| Compound | Symmetry | System | Method | Remark | Result | experimental value |
|---|---|---|---|---|---|---|
| ZrNb5CN5 | P3m1 | ε_[11-20] = +2%, uniaxial | DFT (PBEsol) | - | mean atomic volume 11 Å^3/atom | - |
| TiBiFe2O6 | R3 | +1.5% biaxial strain in the (0001) plane | DFT (PBEsol) | - | ε_zz (z normal to the (0001) plane) -1.856 % | - |
| δ-MoN | P63mc | -1% biaxial strain in the (0001) plane | PET-OMAD-S (machine-learned potential) | - | mean atomic volume 10 Å^3/atom | unstrained MoN (P63mc): volume = 10.01 Å³/atom (diffraction) |
| MgTiO3 | R-3 | in the unit cell of CdTiO3 | DFT (PBEsol) | doubtful | harmonic mean of the directional hole effective masses 2.678 m_0 | - |
| MgNi3O4 | R-3m | +1.2% biaxial strain parallel to (11-20) | DFT (PBEsol) | - | highest spin moment of any atom 1.260 μ_B; energy difference ΔE with respect to the unstrained lattice 2.439 meV/atom; mean in-plane normal stress in the tension-positive convention 3.960 GPa | - |
| ZrNi5 | F-43m | - | r2SCAN+rVV10 | - | DOS within ~0.2 eV of E_F 1.033 states/eV per atom | - |
| B20 RuSi | - | - | DFT (r2SCAN) | - | mean atomic volume 13 Å^3/atom | - |
| CoNi2Pd | P2/m | - | DFT (r2SCAN) | - | net spin moment 0.9 μ_B/atom | - |
| TiCrN2 | P2/m | - | MACE-MPA-0 (machine-learned potential) | - | mean atomic volume 9 Å^3/atom | - |
| Ti2NbN3 | Pmmm | +1.5% [001]/[010] shear strain | DFT (r2SCAN) | - | DOS within ~0.4 eV of E_F 0.427 states/eV per atom; energy difference ΔE with respect to the unstrained lattice 1.019 meV/atom; shear component of the stress tensor 2.162 GPa | - |
| TaNi3Cu3Ga | Pmmm | - | DFT (PBEsol) | - | lattice parameter along the a axis 3.678 Å; cell parameter along the b axis 3.851 Å; unit cell dimension c 6.779 Å; crystallographic density D_x 10.68 g/cm3; average nearest-neighbor distance ⟨d_NN⟩ 2.487 Å; smallest first-neighbour distance of tantalum 2.522 Å | - |
| Al6P5N | P31m | +2.4% biaxial strain parallel to (0001) | HSE06@PBE | - | calculated E_gap 2.3 eV | - |
| galena (PbS) | Fm-3m | - | DFT-LDA | - | Poisson's ratio (Hill) 0.269; longitudinal wave speed c_L in a polycrystal 3.809 km/s; polycrystalline transverse sound velocity 2.142 km/s; Θ_D (elastic) 242.0 K | Poisson's ratio = 0.28 (rock salt, ultrasonic sound velocity), longitudinal speed of sound = 3450 m/s, or 3.45 km/s (300 K, ultrasonic pulse-echo), transverse speed of sound = 1.91 km/s (NaCl type), Debye temperature = 227 K (200 K, calorimetric) |
| AgScSe2 | P4/mmm | - | DFT (PBE) | - | DOS within ~0.2 eV of E_F 0.338 states/eV per atom; avg. Fermi velocity v_F 5.023 10⁵ m/s | - |
| ordered Ge0.75Si0.25O2 | C2/m | - | GLLB-SC | - | harmonic mean of the directional hole effective masses 1.528 m_0 | - |
| Cd3MnO4 | Pm-3m | -4.5% uniaxial strain along [001] | DFT (PBEsol) | - | mean atomic volume 12 Å^3/atom | - |
| ScPb2SbO6 | P4/mmm | ε_[110] = -1%, uniaxial | DFT (PBEsol) | - | harmonic mean of the directional hole effective masses 0.552 m_0; energy difference ΔE with respect to the unstrained lattice 1.155 meV/atom; σ (uniaxial, tension positive) -2.568 GPa | - |
| ordered W0.75Mo0.25O3 | Cm | - | mBJ | - | calculated lowest direct band-gap energy E_dir 2.118 eV | - |
| Rb2FCl | Pma2 | - | DFT (PBE) | - | longest Cl bond length in the first coordination shell 3.295 Å | - |
| C5Si | P3m1 | -1.5% biaxial strain parallel to (0001) | DFT (PBEsol) | without LO-TO splitting | highest Γ-point phonon frequency 1239 cm-1 | - |
| MgZnGeSb2 | P-6m2 | - | DFT (PBEsol) | - | mean atomic volume 26 Å^3/atom | - |
| In2GaAlO6 | Cm | ε_[010] = +0.75%, uniaxial | HSE06@PBE | - | calculated E_gap 3.5 eV | - |
| K4SnTe4 | P-43m | - | SevenNet-0 (machine-learned potential) | - | mean atomic volume 44 Å^3/atom | - |
| Sr2ZrRuO6 | I4/m | +1.2% biaxial strain in the (001) plane | MACE-MPA-0 (machine-learned potential) | - | mean atomic volume 14 Å^3/atom | - |
| rock-salt SnSb | Fm-3m | +1% uniaxial strain along [001] | MACE-MPA-0 (machine-learned potential) | - | lowest ω_opt(Γ) (< 0 if imaginary) 22.43 cm-1 | - |
| Co3Sn2 | R-3m | +3% biaxial strain parallel to (0001) | DFT (PBEsol) | - | DOS within ~0.2 eV of E_F 1.204 states/eV per atom; near-E_F spin polarization -44.11 %; highest spin moment of any atom 0.479 μ_B; energy difference ΔE with respect to the unstrained lattice 24.43 meV/atom; mean in-plane normal stress in the tension-positive convention 8.308 GPa | - |
| Ti3Ni2Al4 | C222 | in the unit cell of W3Ni2Al4 | DFT (PBEsol) | - | average nearest-neighbor distance ⟨d_NN⟩ 2.539 Å; mean first-shell distance at the Ti site 2.719 Å | - |
| NbSSe | R3m | +1.6% biaxial strain parallel to (0001) | DFT-LDA | - | DOS within ~0.2 eV of E_F 0.944 states/eV per atom; avg. Fermi velocity v_F 2.214 10⁵ m/s | - |
| Ag2PbGeS4 | C2/m | - | PET-OMat-S (machine-learned potential) | - | lowest ω_opt(Γ) (< 0 if imaginary) -76.61 cm-1 | - |
| SbInS2 | P-6m2 | - | DFT (PBEsol) | - | lowest ω_opt(Γ) (< 0 if imaginary) -38.87 cm-1 | - |
| Ba2TiSnO6 | P4/mmm | +2.4% uniaxial strain along [001] | DFT (PBE) | - | mean atomic volume 14 Å^3/atom | - |
| NiTi2S2Se2 | Cm | ε_[100] = -3%, uniaxial | DFT (PBEsol) | - | longest S bond length in the first coordination shell 2.489 Å; mean ε_trans 0.840 % | - |